DFT results

With GGA-PBEsol, we obtain for tetragonal ordered ZnS0.5Se0.5 (P-4m2, no. 115) (-1% [100] uniaxial strain) a cell length c of 5.531 Å, a mass density of 4.852 g cm⁻³, a mean NN distance of 2.355 Å, a minimum distance from Zn to its nearest neighbors of 2.332 Å and a d_max from Zn to its first coordination shell of 2.424 Å.

With GGA-PBE, we obtain for hexagonal delafossite ScCuO2 (under an applied pressure of 3 GPa) (remark: doubtful) a cell length c of 11.46 Å. Measurements on ScCuO2 (P63/mmc) at ambient pressure find a = 3.216, c = 11.409 Å (11 K, diffraction).

Calculations on γ-InSe (R3m) (+1% uniaxial strain along [11-20]) with PBE+D3(BJ) yield a cell length c of 24.84 Å, a mass density of 5.465 g cm⁻³, a mean NN distance of 2.662 Å, a minimum distance from In to its nearest neighbors of 2.661 Å, a d_max from In to its first coordination shell of 2.794 Å and an average strain perpendicular to the loading direction of -0.288 %. In the lab, InSe (γ-3R, R3m) shows c = 25 Å (single crystal, undoped, melt-grown, convergent beam electron diffraction). In the lab, unstrained InSe (rhombohedral, R3m) shows a density of 5.53 g/cm³.

Calculations on TiPdGe (P-62m) (-1% uniaxial strain along [11-20]) with GGA-PBEsol yield a cell length c of 3.709 Å, a mass density of 8.261 g cm⁻³, a mean NN distance of 2.539 Å, a minimum distance from Pd to its nearest neighbors of 2.454 Å, a d_max from Pd to its first coordination shell of 2.507 Å and an average strain perpendicular to the loading direction of 0.362 %. As measured, unstrained TiPdGe (P-62m) has a = 6.603, c = 3.7 Å (293 K, diffraction).

With r²SCAN, we obtain for tetragonal strontium tin oxide (I4/mcm, no. 140) ((100) plane strained biaxially by -3%) a cell length c of 7.993 Å, a mass density of 6.583 g cm⁻³, a mean NN distance of 2.126 Å, a minimum distance from Sn to its nearest neighbors of 1.998 Å, a d_max from Sn to its first coordination shell of 2.054 Å and a strain component in the direction normal to (100) of 2.405 %. Experiment gives unstrained SrSnO3 (orthorhombic, Pnma) a density of 6.56 g/cm³ (powder, X-ray density).

Calculations on tetragonal CeAlGe (I4_1md, no. 109) (+1.5% [100] uniaxial strain) with GGA-PBEsol yield a cell length c of 14.68 Å, a mass density of 6.113 g cm⁻³, a mean NN distance of 2.694 Å, a minimum distance from Al to its nearest neighbors of 2.434 Å, a d_max from Al to its first coordination shell of 2.447 Å and an average strain perpendicular to the loading direction of -0.458 %. Experimentally, unstrained CeAlGe (I41md) has a = 4.285, c = 14.702 Å (powder X-ray diffraction).

With r2SCAN+D3(BJ), we obtain for trigonal Al4N3P (P3m1, no. 156) (remark: doubtful: the cell may not be fully relaxed) a cell length c of 33.26 Å and a mass density of 2.150 g cm⁻³.

With GGA-PBEsol, we obtain for AuSbTe2 (P3m1) (remark: doubtful) a cell length c of 7.696 Å.

With GGA-PBEsol, we obtain for rhombohedral NaSn2As2 (R-3m, no. 166) (+1.2% [1-100] uniaxial strain) a cell length c of 27.44 Å, a mass density of 5.346 g cm⁻³, a mean NN distance of 2.761 Å, a minimum distance from Na to its nearest neighbors of 3.072 Å, a d_max from Na to its first coordination shell of 3.087 Å and an average strain perpendicular to the loading direction of -0.368 %. When unstrained NaSn2As2 (trigonal layered, SnAs bilayers, R-3m) is measured, a = 4.004, c = 27.594 Å (hexagonal setting, powder XRD).

With GGA-PBEsol, we obtain for BaRhAgIn2 (I4mm) (remark: doubtful) a cell length c of 11.78 Å.

Calculations on Fe (I4/mmm) (+1.6% uniaxial strain along [100]) with GGA-PBE yield a cell length c of 3.656 Å, a mass density of 8.535 g cm⁻³, a mean NN distance of 2.420 Å, a minimum distance from Fe to its nearest neighbors of 2.420 Å, a d_max from Fe to its first coordination shell of 2.513 Å and an average strain perpendicular to the loading direction of -0.264 %. As measured, unstrained Fe (Im-3m) has a density of 7.86 g/cm³ (pure).

With PBE+D3(BJ), we obtain for tetragonal MgSnO2 (P4mm, no. 99) (remark: doubtful) a cell length c of 4.572 Å.

Calculations on tetragonal MoB (molybdenum monoboride) (I4_1/amd, no. 141) (+2% [100] uniaxial strain) with GGA-PBEsol yield a cell length c of 16.82 Å, a mass density of 8.630 g cm⁻³, a mean NN distance of 2.094 Å, a minimum distance from B to its nearest neighbors of 1.857 Å, a d_max from B to its first coordination shell of 1.889 Å and an average strain perpendicular to the loading direction of -0.518 %. In experiments on unstrained MoB (α, I41/amd), the density is 8.65 g/cm³. In experiments on unstrained MoB (α, MoB type, I41/amd), a = 3.11, c = 16.97 Å.

Calculations on Pb4SeTe3 (R-3m) (+1.5% uniaxial strain along [11-20]) with GGA-PBE yield a cell length c of 44.58 Å, a mass density of 7.858 g cm⁻³, a mean NN distance of 3.216 Å, a minimum distance from Pb to its nearest neighbors of 3.131 Å, a d_max from Pb to its first coordination shell of 3.283 Å and an average strain perpendicular to the loading direction of -0.456 %.

Calculations on trigonal TaC (tantalum(IV) carbide) (P3m1, no. 156) (under an applied pressure of 4.5 GPa) with GGA-PBE (remark: doubtful) yield a cell length c of 13.37 Å.

With GGA-PBE, we obtain for hexagonal Zr2Al3C4 (P6_3/mmc, no. 194) (+1% [11-20] uniaxial strain) a cell length c of 22.25 Å, a mass density of 4.727 g cm⁻³, a mean NN distance of 2.116 Å, a minimum distance from Al to its nearest neighbors of 1.944 Å, a d_max from Al to its first coordination shell of 2.067 Å and an average strain perpendicular to the loading direction of -0.216 %. In experiments on Zr2Al3C4 (P63/mmc), c = 22.2 Å (film, X-ray diffraction). In experiments on unstrained Zr2Al3C4 (P63mc), the density is 4.73 g/cm³ (ceramic).